Computed values

According to DFT (r2SCAN), a (111) slab of Ba1 O3 Sn2 (space group #15) (Sn termination above Ba, from the bulk band edges) has an ionization energy of 3.91 eV.

According to hybrid DFT (HSE06), a (100) slab of Al1 O4 Sb1 (space group #109) (O termination above AlSbO2, from the bulk band edges) has an ionization energy of 9.09 eV.

According to hybrid DFT (HSE06), a (100) slab of banalsite (Na2BaAl4Si4O16) (space group #45) (O (out of AlO3) termination above Si, AlO2 (out of AlO3) and 2 O, from the bulk band edges) has an ionization energy of 9.25 eV.

According to hybrid DFT (HSE06), a (20-1) slab of Bi6 O16 S2 Zn1 (space group #5) (Bi termination above O, from the bulk band edges) has an ionization energy of 6.06 eV.

According to r2SCAN+rVV10, a (010) slab of As2 Ba2 Mg1 (space group #36) (Ba termination above As, from the bulk band edges) has an ionization energy of 2.99 eV.

According to r2SCAN+rVV10, a (110) slab of B1 K3 P2 (space group #15) (P termination above K, from the bulk band edges) has an ionization energy of 3.81 eV.

At the hybrid DFT (HSE06) level, the (111) surface of CsCdAuS2 (space group Cmme) (ending in half a plane of Cs over half a plane of Au, half a plane of Cs and Cd, from the bulk band edges) shows an ionization energy of 4.75 eV.

At the DFT (r2SCAN) level, a (100) slab of O4 S1 Zn1 (space group #62) (O termination above S and 3 O, from the bulk band edges) shows an ionization energy of 9.97 eV.

At the DFT (r2SCAN) level, a (01-15) slab of Ba1 Mg2 O8 P2 (space group #148) (O termination above O, from the bulk band edges) shows an ionization energy of 7.88 eV.

According to r2SCAN+rVV10, a (110) slab of Ag1 Cu1 In2 Se2 Te2 (space group #5) (Ag termination above Se, from the bulk band edges) has an ionization energy of 5.07 eV.

At the hybrid DFT (HSE06) level, a (01-1) slab of Ba3 O6 Sb2 (space group #2) (Ba termination above O, from the bulk band edges) shows an ionization energy of 4.01 eV.

At the hybrid DFT (HSE06) level, a (010) slab of In1 S6 Tb3 (space group #58) (Tb termination above S and S, from the bulk band edges) (remark: 4f levels left out) shows an ionization energy of 5.40 eV.

At the DFT (r2SCAN) level, a (110) slab of K1 O8 W2 Y1 (space group #15) (O termination above 2 O, from the bulk band edges) shows an ionization energy of 7.31 eV.

At the hybrid DFT (HSE06) level, a (10-14) slab of rhombohedral NaN3 (N termination above NaN, from the bulk band edges) shows an ionization energy of 6.36 eV.

According to hybrid DFT (HSE06), a (110) slab of H5 K3 O14 P4 (space group #15) (H (out of KHPO2) termination above a half layer of O, HPO, K, O, O, O, a half layer of O, HPO, KPO2 (out of KHPO2) and O, from the bulk band edges) has an ionization energy of 7.69 eV.

In the lab, CuSCN (P63mc) shows an ionisation energy of 5.67 eV (film, UPS). At the DFT (r2SCAN) level, the (21-30) surface of CuSCN (space group P63mc) (ending in CuSCN over CuSCN, from the bulk band edges) shows an ionization energy of 5.13 eV.